Sr$_2$ScSbO$_6$ (I4/m), under biaxial strain of -0.8% in the (110) plane; MACE-MPA-0 (machine-learned potential); cell volume per atom: 13.3 A^3/atom
SrRu$_2$Ge$_2$ (I4/mmm); PET-OMat-S (machine-learned potential); cell volume per atom: 19.8 A^3/atom
KCdI$_2$Br (P4/mmm); DFT (LDA); cell volume per atom: 36.5 A^3/atom
Cu3Ir4Ge2 (P-3m1); DFT-PBEsol; cell volume per atom: 13.1 A^3/atom
D019 Fe3Ga (P63/mmc), -0.8% uniaxial strain along [0001]; PET-OMat-S (machine-learned potential); cell volume per atom: 12.1 A^3/atom [expt.: unstrained Fe3Ga (Pm-3m): volume = 12.67 Å³/atom (diffraction)]
AuCuIn$_2$Te$_4$ (I$\bar{4}$); HISS+SOC; cell volume per atom: 31.4 A^3/atom
Y$_2$Mn$_2$CoNiGe$_4$ (C222); DFT-HSE06 (remark: doubtful: the cell isn't fully relaxed); cell volume per atom: 17.4 A^3/atom
CdCu (P-6m2); PET-OMAD-S (machine-learned potential); cell volume per atom: 15.6 A^3/atom
wolframite indium niobate, under 8 GPa pressure; rev-vdW-DF2; cell volume per atom: 11.9 A^3/atom [expt.: InNbO4 (P2/c) at ambient pressure: volume = 11.96 Å³/atom (diffraction)]
strontium hafnate (R$\bar{3}$); DFT (LDA); cell volume per atom: 14.1 A^3/atom
CsRbCd$_2$P$_2$ (P4mm), under biaxial strain of +1.6% in the (001) plane; DFT-HSE06; cell volume per atom: 29.7 A^3/atom
CsBaSrO$_6$I (R3); MACE-MPA-0 (machine-learned potential); cell volume per atom: 19.4 A^3/atom